DFT results

Task: estimate the r2SCAN+rVV10 result for the (111) surface of L12 Pt3Cu (Pm-3m).
Answer: specific surface energy 2.0 J/m2

Task: estimate the r2SCAN+rVV10 result for the (100) face of Cu2GaTe3 (copper gallium telluride) (No. 9).
Answer: specific surface energy 0.6 J/m2

Task: estimate the r2SCANh result for AgSbSe (No. 62) (elements: metals).
Answer: lowest E_f (antisite pair) 1.49 eV

Task: estimate the hybrid DFT (HSE06) result for CdAg2SiTe4 (No. 121).
Answer: computed VBM–CBM gap 1.1 eV

Task: estimate the GW (G0W0 from r2SCAN) result for LaY3O6 (Ia-3) (start: r²SCAN).
Answer: computed VBM–CBM gap 5.9 eV

Q: What does the study of adsorption in HSE06+D4 (starting from r2SCAN's structures) give for a (110)-oriented ordered W0.875Mo0.125 surface (No. 229)?
A: The CO adsorption energy (HSE06+D4) is -2.38 eV.

Q: What does DFT (r2SCAN) give for La4Zn3O9 (lanthanum zinc oxide) (No. 15)?
A: The magnetic moment per atom is 0.0 μ_B/atom.

Task: estimate the a search for surface states (r2SCAN+rVV10) result for CuTaS3 (copper tantalum sulfide) (No. 62).
Answer: computed energy depth to which empty surface states extend into the bandgap 0.00 eV, computed extent of occupied surface states into the band gap 0.02 eV and computed combined extension of occupied and unoccupied surface states into the gap 0.02 eV

Q: What does r2SCAN+rVV10 give for NaSbP2O8 (No. 148)?
A: The average volume per atom is 12 Å³ per atom.

Task: estimate the DFT (r2SCAN) result for ZnSnBi2 (I-42d).
Answer: average volume per atom 35 Å³ per atom

Experiment gives Cr2CdO4 (Fd-3m) a volume of 11.34 Å³/atom (diffraction).
Task: estimate the r2SCAN+U result for spinel Cr2CdO4.
Answer: average volume per atom 11 Å³ per atom

Task: estimate the DFT (r2SCAN) result for a neutral O vacancy in rhombohedral BiAlO3 (R3c).
Answer: vacancy-induced change in total magnetic moment 0.00 Bohr magnetons

Task: estimate the r2SCAN+U result for ludwigite-type Ni2GaO5B.
Answer: compression modulus 188 GPa

Q: What does RPA, on RPBE's structures give for the (31-1) face of Hf2Nb2C3 (hafnium niobium carbide) (No. 12)?
A: The CO adsorption energy E_ads calculated within the random-phase approximation (RPA) is -2.15 eV.

Task: estimate the DFT (r2SCAN) result for the (010) surface of CaB2C6 (Fmm2).
Answer: specific surface energy 1.0 J/m2

Task: estimate the DFT (r2SCAN) result for the (100) face of Sr8AlHf7N16 (strontium aluminum hafnium nitride) (No. 12).
Answer: specific surface energy 0.8 J/m2

Q: What does DFT (r2SCAN) give for neutral V_Si in Gd3Si2O8Br (No. 62)?
A: The vacancy-induced change in total magnetic moment is 2 Bohr magnetons.

As measured, Ta2Bi2SrO9 (Cmc21) has a density of 8.801 g/cm³ (from XRD lattice parameters).
Task: estimate the DFT (r2SCAN) result for Aurivillius-phase Ta2Bi2SrO9 (No. 36).
Answer: mass per unit volume 8.66 g/cm^3, energy above the convex hull of competing phases -19 meV atom⁻¹ and cohesive energy per atom 5.99 eV per atom

Q: What does DFT (r2SCAN) give for ZrRb2Te3O12 (No. 166)?
A: The modulus of rigidity (G) is 83 GPa and the Young's modulus E is 201 GPa.

Q: What does DFT (r2SCAN) give for neutral v_O in Bi3VO7 (bismuth vanadium oxide) (No. 2) (O-rich)?
A: The defect formation enthalpy ΔH_f is 3.3 eV.

Task: estimate the DFT (r2SCAN) result for SnBe2GeP4 (No. 82).
Answer: modulus of rigidity (G) 62 GPa and Young's modulus E 149 GPa

Experiment gives CaGeO3 (P-1) a formation enthalpy of -1280 kJ/mol (298 K, thermochemical tables).
Task: estimate the hybrid DFT (HSE06) result for CaGeO3 perovskite (No. 62).
Answer: formation enthalpy -2.3 eV per atom

As measured, GeSe (Pnma) has a band gap of 1.08 eV (indirect).
Q: What does hybrid DFT (HSE06) give for cubic GeSe?
A: The computed VBM–CBM gap is 0.1 eV.

Q: What does DFT (r2SCAN) give for a (001)-oriented CaAsI surface (No. 11)?
A: The work function is 4.6 eV.